Calculations on GaAlTeO6 (P-421m) with PBE yield a V/N of 10.4 Å³/atom.
With PET-OMAD-S (machine-learned potential), we obtain for defect chalcopyrite zinc indium telluride a V/N of 32.7 Å³/atom.
With PBE, we obtain for Hf2TiN3 (I4/mmm) a V/N of 11.2 Å³/atom.
Calculations on iron (Fm-3m) with r²SCAN (remark: doubtful) yield a V/N of 9.9 Å³/atom. In the lab, it shows a volume of 11.58 Å³/atom (diffraction).
With revPBE+D3(BJ), we obtain for chalcopyrite silver gallium selenide (I-42d) a V/N of 25.2 Å³/atom. In the lab, AgGaSe2 (I-42d) shows a volume of 24.42 Å³/atom (diffraction).
With MACE-MPA-0 (machine-learned potential), we obtain for Au3AgIn (P3m1) a V/N of 21.3 Å³/atom.
Calculations on CsRbKCrF6 (F-43m) with MACE-MPA-0 (machine-learned potential) yield a V/N of 19.2 Å³/atom.
With LDA, we obtain for SnCuO2 (P4mm) (remark: doubtful: it relaxed to a cell whose proportions differ from the given one's by over 8%) a V/N of 13.6 Å³/atom.
With PBE+D3(BJ), we obtain for platinum disulfide (P-3m1) a V/N of 17.3 Å³/atom. Measurements on it find a volume of 18.26 Å³/atom (diffraction).
With PBE+D3(BJ), we obtain for indium(III) bromide (C2/m) a V/N of 31.5 Å³/atom. Experimentally, it has a volume of 30.33 Å³/atom (diffraction).
With PBEsol, we obtain for In4AlGaAs6 (Cm) a V/N of 26.2 Å³/atom.
Calculations on In4Al3GaS3Se5 (Pm) with LDA yield a V/N of 25.0 Å³/atom.